{"compound": "L12-ordered CoPt3", "method": "r2SCAN0", "C33 [GPa]": 318, "C44 [GPa]": 132, "C66 [GPa]": 132, "lab value": "C44 = 102 GPa (L12 ordered (Cu3Au type), single crystal, 300 K, inelastic neutron scattering)"}
{"compound": "rhombohedral Bi2MnTe4", "space_group": "R-3m", "method": "r2SCAN+D3", "remark": "D3 may have made this false", "C33 [GPa]": 37.0, "C44 [GPa]": 18.1, "C66 [GPa]": 23.9}
{"compound": "AlB2-type CrB2", "method": "revTPSS", "C33 [GPa]": 451, "C44 [GPa]": 182, "C66 [GPa]": 251, "lab value": "C33 = 343.3 GPa (single crystal, 300 K, rectangular parallelepiped resonance), C44 = 143.1 GPa (single crystal, 300 K, rectangular parallelepiped resonance), C66 = 233.2 GPa (single crystal, 300 K, rectangular parallelepiped resonance)"}
{"compound": "tetragonal YCrO4", "space_group": "I4_1/amd", "method": "BLYP", "C33 [GPa]": 274, "C44 [GPa]": 44.6, "C66 [GPa]": 17.7}